Simulation summary

| Compound | Space group | Theory | Average volume per atom [A^3/atom] | measured |
|---|---|---|---|---|
| Na3LiAl4O8 | C2 | PBE | 12.5 | - |
| AgO | P42/mmc | PBEsol | 14.3 | AgO (C2/c): volume 13.33 Å³/atom (diffraction) |
| Pb2SSe | R-3m, No. 166 | MACE-MPA-0 (machine-learned potential) | 28.7 | - |
| Cd2Y2Cs2Te5Se | Amm2, No. 38 | PBE | 37.8 | - |
| HgMg5S4Se2 | Cm | PET-OMAD-S (machine-learned potential) | 24.1 | - |
| Ge5Si | Imm2 | MACE-MPA-0 (machine-learned potential) | 22.8 | - |
| MnP-type NiSi | Pnma | SevenNet-l3i5 (machine-learned potential) | 12.2 | volume 12.15 Å³/atom (diffraction) |
| BN (boron nitride) | P-6m2, No. 187 | LDA | 8.7 | BN (F-43m): volume 5.91 Å³/atom (diffraction) |
| GaAlInSc2N5 | C2/m, No. 12 | PBEsol | 10.5 | - |
| Hf2N2ClBr | R3m, No. 160 | PBE+D3(BJ) | 17.5 | - |
| AlIn3As2PSb | Amm2, No. 38 | r2SCAN | 27.9 | - |
| TlMo3Se3 | P6_3/m, No. 176 | PBEsol | 21.9 | - |
| HfSSe | P2_1/m, No. 11 | PBE+D3(BJ) | 23.0 | - |
| CuAg3O2 | R-3m | PBEsol | 16.1 | - |
| PdPt3 | Pm-3m | PBE | 15.5 | - |
| PtSnS2Se2 | C2/m, No. 12 | PBE+D3(BJ) | 21.2 | - |